monoclinic InAl3N3As (space group Pm, no. 6) | rMS-RPBEl | formation energy -0.55 eV per atom
tetragonal YPt3P (space group P4mm, no. 99) | DFT (r2SCAN) | volume 17.3 Å³ per atom
Rb2PtS2 (space group Immm) | DFT (r2SCAN) | volume 26.5 Å³ per atom; vs observed: volume 26.33 Å³/atom (diffraction)
monoclinic ordered LuHf0.5Zr0.5NO2 (space group C2, no. 5) | DFT (r2SCAN) | electron effective mass 0.58 electron masses
MgPtSi (space group F-43m) | DFT-LDA | elastic constant C44 28.80 GPa | Poisson's ratio (Hill average) 0.386 | longitudinal speed of sound in a polycrystal 4.541 km/s | transverse speed of sound in a polycrystal 1.960 km/s | elastic Debye temperature 256.3 K
MgHfN2 (space group R-3m), -1.5% uniaxial strain along [0001] | DFT-LDA | calculated smallest direct gap 2.246 eV
tetragonal Ta3Ga2 (space group P4/mbm, no. 127) | DFT (PBEsol) | formation energy -0.32 eV per atom
trigonal Ba2SrCd2 (space group P-3m1, no. 164) | MACE-MPA-0 (machine-learned potential) | elastic constant C44 11.33 GPa | Poisson's ratio (Hill average) 0.247 | longitudinal speed of sound in a polycrystal 2.509 km/s | transverse speed of sound in a polycrystal 1.454 km/s | elastic Debye temperature 136.7 K
tetragonal RbNaCaH4 (space group I4mm, no. 107) | rev-vdW-DF2 | formation energy -0.32 eV per atom
TiZr2Ag (space group Cmmm) | DFT (PBEsol) | volume 19.4 Å³ per atom
orthorhombic SrCdCu4O6 (space group Pmm2, no. 25), biaxially strained by +3.6% in the (001) plane | r²SCAN+D3(BJ) | volume 12.7 Å³ per atom
Fe3PtCo2 (space group Cmmm) | PBEsol+DMFT | largest lasting moment of a d shell in the paramagnet 2.067 μB | largest instantaneous moment of a d shell 2.511 μB